PET-OMAD-S (machine-learned potential) run on Zr5TiN6 (P-3m1) finished: bulk modulus B = 244 GPa
HSE06 hybrid DFT run on MgBeGe2P4 (I-4) finished: calculated lowest direct band-gap energy E_dir = 2.012 eV
GGA-PBEsol run on HIRb2 (P4/mmm) finished: volume per atom = 42 Å3/atom
Stillinger-Weber (force field) run on Hg4Se4TeZn (I-4m2) finished: bulk modulus B = 51 GPa
r2SCAN+SOC run on AsCuPd (P4/nmm), in the RhPdAs lattice finished: density of states within about 0.2 eV of the Fermi energy = 0.483 states/eV per atom
HSE06 hybrid DFT run on BaFe2O6Sr (Fm-3m) finished: density of states within about 0.2 eV of the Fermi energy = 0.083 states/eV per atom, spin polarization ratio near the Fermi energy = 100 %, maximum site-projected spin moment = 3.682 Bohr magnetons
GW (G0W0 from PBEsol) run on Na2YGaS4 (I-4) finished: calculated lowest direct band-gap energy E_dir = 4.723 eV
TM run on AlNi2Si (Fm-3m), in the Ru2AlSi lattice finished: density of states within about 0.2 eV of the Fermi energy = 0.349 states/eV per atom, ⟨vF⟩ = 7.117 10⁵ m/s, maximum site-projected spin moment = 0.000 Bohr magnetons
WC run on NbTaW (Imma) finished: density of states within about 0.2 eV of the Fermi energy = 0.426 states/eV per atom
vdW-DF3-opt1 run on thallium bismuth telluride (R3m) (remark: without LO-TO splitting) finished: highest-frequency Γ mode without LO–TO splitting = 117 cm^-1
GGA-PBEsol run on beryllium telluride (F-43m), sheared by +2.25% between the [110] and [001] axes finished: static relative permittivity = 9
r2SCAN+D3(BJ) run on MoN6W2 (C222) (remark: doubtful) finished: hole conductivity effective mass (directional harmonic mean) = 0.775 m_0
GGA-PBEsol run on CdMgSTe4Zn3 (Cm) finished: electron effective mass m* = 0.11 m_0
r2SCAN meta-GGA run on Cu6GaGe (P-6m2) finished: ρ_calc = 8.864 g cm⁻³, mean NN distance = 2.567 Å, unit-cell edge length a = 5.210 Å, c-axis length = 4.173 Å, average Ga-site bond length (12 nearest neighbors) = 2.592 Å
r2SCAN meta-GGA run on GaInN4Sc2 (Cm) finished: ρ_calc = 6.068 g cm⁻³, mean NN distance = 2.196 Å, unit-cell edge length a = 10.52 Å, b-axis length = 3.174 Å, c-axis length = 5.487 Å, conventional-cell β = 99.08 deg
vdW-DF-cx run on BaMg2S3 (P-3m1) finished: hole conductivity effective mass (directional harmonic mean) = 0.435 m_0
GGA-PBEsol run on ordered Mg0.5Zn0.5O (Cmmm), external pressure of 3 GPa (remark: doubtful: the pseudopotential, basis or grid may have caused an error) finished: lowest zone-center optical phonon frequency (negative if imaginary) = 59.24 cm^-1
r2SCAN meta-GGA run on PbSn (R-3m), -1% uniaxial strain parallel to [1-100] finished: volume per atom = 39 Å3/atom
HSE06 hybrid DFT run on LaCoAl6 (P4/mmm) (remark: doubtful: it includes the strain energy of another functional's geometry) finished: ΔEf = -0.4 eV/atom
HSE06 hybrid DFT run on VW (Fd-3m), (111) in-plane biaxial strain of +0.75% (remark: without LO-TO splitting) finished: highest-frequency Γ mode without LO–TO splitting = 304 cm^-1
HSEsol run on GaIn3P2Sb2 (Cm), external pressure of 1 GPa finished: calculated lowest direct band-gap energy E_dir = 0.319 eV
PBEsol+D3(BJ) run on Sr2MgAlIn2 (Cm), +2.25% uniaxial strain along [010] finished: density of states within about 0.2 eV of the Fermi energy = 0.439 states/eV per atom
GGA-PBEsol run on Ba6S5Te (C2/m), sheared by +4.5% between the [001] and [010] axes finished: calculated lowest direct band-gap energy E_dir = 1.857 eV
rVV10 run on Ge3S4Te2 (P3m1) finished: bulk modulus B = 38 GPa
GGA-PBEsol run on RbAg2AuS2 (C2/m), +1.6% biaxial strain in the (010) plane, other dimensions held (remark: without LO-TO splitting) finished: highest-frequency Γ mode without LO–TO splitting = 352 cm^-1
PET-OMat-S (machine-learned potential) run on InYZr (P63/mmc) finished: bulk modulus B = 67 GPa
AM05 run on As2Au6O6SSe (R3) finished: calculated lowest direct band-gap energy E_dir = 0.996 eV
r2SCAN+rVV10 run on BaFeO6Se (P312) finished: magnetic moment per atom = 0.2 μB per atom
AM05+U run on ilmenite nickel(II) titanate (R-3), +4.5% uniaxial strain parallel to [1-100] (remark: not the ground state) finished: maximum site-projected spin moment = 1.781 Bohr magnetons; vs observed: unstrained NiTiO3 (R-3): ordered moment 2.25 μB (powder, for Ni, neutron diffraction)
GGA-PBEsol run on spinel magnesium gallate (Fd-3m) finished: volume per atom = 10 Å3/atom
r2SCAN+D3(BJ) run on O2Sb2Se (P21/m) finished: ρ_calc = 5.171 g cm⁻³, mean NN distance = 2.108 Å, unit-cell edge length a = 5.643 Å, b-axis length = 3.543 Å, c-axis length = 11.39 Å, conventional-cell β = 90.67 deg
HSE06 hybrid DFT run on WZr5 (C2/m) finished: density of states within about 0.2 eV of the Fermi energy = 0.955 states/eV per atom